Calculated properties

Task: estimate the DD-RSH-CAM result for scandium incorporated on the tungsten sublattice in 2H-tungsten ditelluride (P6_3/mmc, No. 194) (1 of 8 replaced).
Answer: calculated max. energy gap near EF 0.237 eV and calculated energy of the lowest unoccupied state relative to the highest occupied state 0.237 eV
As measured, WTe2 (6-layer polytype, Pmn21) has a band gap of 0.03 eV (film, doped, 2 layers, 10 K, ARPES).

Task: estimate the TM result for phosphorus incorporated on the sulfur sublattice in In2S2Se (I4_1md, No. 109) (1 of 16 replaced) (remark: doubtful).
Answer: calculated max. energy gap near EF 0.863 eV

Task: estimate the HSE06 result for 2H-barium nickelate (P6_3/mmc, No. 194).
Answer: calculated max. energy gap near EF 3.170 eV and calculated energy of the lowest unoccupied state relative to the highest occupied state 3.170 eV

Task: estimate the rVV10 result for a neutral sulfur vacancy (site 1 of 2) in In3Ga3S2Se4 (P3m1, No. 156) (36 atoms/cell).
Answer: calculated max. energy gap near EF 0.305 eV and calculated energy of the lowest unoccupied state relative to the highest occupied state 0.305 eV

Q: What does PBE0 give for titanium incorporated on the manganese sublattice in Rb2MnF5 (P4/mmm, No. 123) (1 of 4 replaced) (remark: doubtful)?
A: The calculated max. energy gap near EF is 2.821 eV.

Task: estimate the HSE06 result for bismuth incorporated on the antimony sublattice (site 2 of 2) in Ga2Al3P3Sb2 (Cm, No. 8) (1 of 6 replaced).
Answer: calculated max. energy gap near EF 1.172 eV and calculated energy of the lowest unoccupied state relative to the highest occupied state 1.172 eV

Task: estimate the DD-RSH-CAM result for BaLa2O4 (Cmcm, No. 63).
Answer: calculated max. energy gap near EF 5.253 eV and calculated energy of the lowest unoccupied state relative to the highest occupied state 5.253 eV

Q: What does HSE06 give for a neutral Sc vacancy (site 4 of 4) in Sc4InGaN6 (Pmm2) (24-atom cell) (remark: doubtful: the moment doesn't fit the electron count, so bands are partly filled on this k-mesh)?
A: The calculated max. energy gap near EF is 1.620 eV, the calculated energy of the lowest unoccupied state relative to the highest occupied state is 0.000 eV, the cell spin magnetic moment is 0.500 μB and the highest spin moment of any atom is 0.298 μB.

Q: What does B3LYP give for iron incorporated on the silicon sublattice (site 3 of 3) in δ-strontium metasilicate (1 of 6 replaced)?
A: The calculated max. energy gap near EF is 2.714 eV, the calculated energy of the lowest unoccupied state relative to the highest occupied state is 2.714 eV, the cell spin magnetic moment is 4 μB and the highest spin moment of any atom is 3.072 μB.

Task: estimate the HSE06 result for bismuth incorporated on the germanium sublattice in stannite copper zinc germanium sulfide (I-42m, No. 121) (1 of 4 replaced).
Answer: calculated max. energy gap near EF 0.936 eV and calculated energy of the lowest unoccupied state relative to the highest occupied state 0.000 eV
In the lab, undoped Cu2ZnGeS4 (stannite, I-42m) shows a band gap of 2.25 eV (300 K, direct).

Q: What does HSEsol give for lithium sodium carbonate (NaLiCO3) (P-62m, No. 189)?
A: The calculated max. energy gap near EF is 6.096 eV and the calculated energy of the lowest unoccupied state relative to the highest occupied state is 6.096 eV.

Q: What does DD-RSH-CAM give for antimony incorporated on the indium sublattice in delafossite silver indium oxide (1 of 7 replaced)?
A: The calculated max. energy gap near EF is 1.265 eV and the calculated energy of the lowest unoccupied state relative to the highest occupied state is 1.265 eV.
In the lab, undoped AgInO2 (α, delafossite, R-3m) shows a band gap of 1.9 eV.

Task: estimate the DD-RSH-CAM result for rhodium incorporated on the titanium sublattice in anatase titanium dioxide (1 of 10 replaced) (remark: doubtful: the run may have ended in a false, metastable or unconverged electronic or spin state).
Answer: calculated max. energy gap near EF 2.726 eV, calculated energy of the lowest unoccupied state relative to the highest occupied state 0.000 eV, cell spin magnetic moment 1 μB and highest spin moment of any atom 0.554 μB
When undoped TiO2 (anatase, I41/amd) is measured, the band gap is 3.2 eV.

Q: What does SOGGA give for pyrite-type SnN2?
A: The calculated max. energy gap near EF is 1.170 eV and the calculated energy of the lowest unoccupied state relative to the highest occupied state is 1.170 eV.

Task: estimate the HSEsol result for neutral interstitial lithium in NaAcTe2 (R-3m, No. 166) (28 atoms/cell).
Answer: calculated max. energy gap near EF 2.014 eV and highest spin moment of any atom 0.087 μB

Q: What does PBEsol give for gallium incorporated on the zinc sublattice (site 3 of 3) in Zn5S2Se3 (Cm, No. 8) (1 of 15 replaced) (remark: doubtful: the moment doesn't fit the electron count, so bands are partly filled on this k-mesh)?
A: The calculated max. energy gap near EF is 1.218 eV and the calculated energy of the lowest unoccupied state relative to the highest occupied state is 0.000 eV.
In experiments on ZnS0.4Se0.6 (alloy, F-43m), the band gap is 2.83 eV (film, optical transmittance).

Q: What does LDA give for a neutral bromine vacancy in KNaTeBr6 (P312, No. 149) (27 atoms/cell)?
A: The calculated max. energy gap near EF is 1.102 eV and the calculated energy of the lowest unoccupied state relative to the highest occupied state is 0.418 eV.

Q: What does SCAN give for nitrogen incorporated on the oxygen sublattice (site 1 of 2) in Ba2SrO3 (Fddd, No. 70) (1 of 12 replaced)?
A: The calculated max. energy gap near EF is 1.353 eV and the calculated energy of the lowest unoccupied state relative to the highest occupied state is 1.353 eV.

Q: What does r²SCANh give for Pb substituting for Ga (site 2 of 3) in GaAlO3 (Cm) (1 in 9)?
A: The calculated max. energy gap near EF is 2.005 eV, the calculated energy of the lowest unoccupied state relative to the highest occupied state is 0.852 eV, the cell spin magnetic moment is 1 μB and the highest spin moment of any atom is 0.224 μB.
In the lab, GaAlO3 (alloy, R-3c) shows a band gap of 6.45 eV (film, XPS energy-loss onset).

Q: What does PBEsol give for sulfur incorporated on the arsenic sublattice (site 4 of 4) in Al2PAs (P1, No. 1) (1 of 8 replaced) (remark: doubtful: it relaxed to a cell whose proportions differ from the given one's by over 8%)?
A: The calculated max. energy gap near EF is 1.406 eV and the calculated energy of the lowest unoccupied state relative to the highest occupied state is 0.000 eV.

Task: estimate the PBEsol result for selenium incorporated on the sulfur sublattice (next to 5 Pb and 1 Sn) in Pb3Sn2S3Te2 (Cm, No. 8) (1 of 9 replaced).
Answer: calculated max. energy gap near EF 0.598 eV and calculated energy of the lowest unoccupied state relative to the highest occupied state 0.598 eV

Q: What does r2SCAN give for bismuth incorporated on the polonium sublattice in Sr2MgPoO6 (C2/m, No. 12) (1 of 4 replaced)?
A: The calculated max. energy gap near EF is 1.668 eV and the calculated energy of the lowest unoccupied state relative to the highest occupied state is 0.000 eV.

Q: What does HSE06 give for neutral tin on the iodine site (4-fold site) in HgTl2SnI4 (C2/m, No. 12) (24 atoms/cell) (remark: doubtful)?
A: The calculated max. energy gap near EF is 0.808 eV, the calculated energy of the lowest unoccupied state relative to the highest occupied state is 0.000 eV, the cell spin magnetic moment is 0.500 μB and the highest spin moment of any atom is 0.139 μB.

Task: estimate the HSE06 result for a neutral arsenic vacancy in Al4P2AsSb (Amm2, No. 38) (32 atoms/cell).
Answer: calculated max. energy gap near EF 0.400 eV, calculated energy of the lowest unoccupied state relative to the highest occupied state 0.400 eV, cell spin magnetic moment 0.997 μB and highest spin moment of any atom 0.054 μB

Q: What does HSE06+D3(BJ) give for Hf2Sn2S5Se3 (Pm, No. 6)?
A: The calculated max. energy gap near EF is 1.280 eV and the calculated energy of the lowest unoccupied state relative to the highest occupied state is 1.280 eV.

Task: estimate the HSE06 result for zirconium germanate (ZrGeO4) (C2/c, No. 15).
Answer: calculated max. energy gap near EF 5.769 eV and calculated energy of the lowest unoccupied state relative to the highest occupied state 5.769 eV

Task: estimate the HSE06 result for Cd7HgS6Te2 (P3m1, No. 156).
Answer: calculated max. energy gap near EF 0.218 eV and calculated energy of the lowest unoccupied state relative to the highest occupied state 0.218 eV

Task: estimate the r²SCAN0 result for a neutral native cadmium interstitial in CdZn7S7Se (Pm, No. 6) (32 atoms/cell) (remark: doubtful).
Answer: calculated max. energy gap near EF 1.607 eV

Q: What does DD-r²SCANH give for a neutral Zn interstitial in ZnSi3O7 (Cc) (44-atom cell)?
A: The calculated max. energy gap near EF is 5.808 eV and the calculated energy of the lowest unoccupied state relative to the highest occupied state is 5.808 eV.

Q: What does HSEsol give for KNaNbOF5 (P4/nmm)?
A: The calculated max. energy gap near EF is 6.409 eV and the calculated energy of the lowest unoccupied state relative to the highest occupied state is 6.409 eV.

Q: What does DSH give for phosphorus incorporated on the sulfur sublattice (next to 4 Zn) in MgZn2S3 (P31m, No. 157) (1 of 18 replaced) (remark: doubtful: the k-mesh, or the interpolation on it, may be too coarse)?
A: The calculated max. energy gap near EF is 2.703 eV.

Task: estimate the HSE06 result for indium incorporated on the arsenic sublattice in GeAs2Te4 (R-3m, No. 166) (1 of 8 replaced).
Answer: calculated max. energy gap near EF 0.387 eV and calculated energy of the lowest unoccupied state relative to the highest occupied state 0.387 eV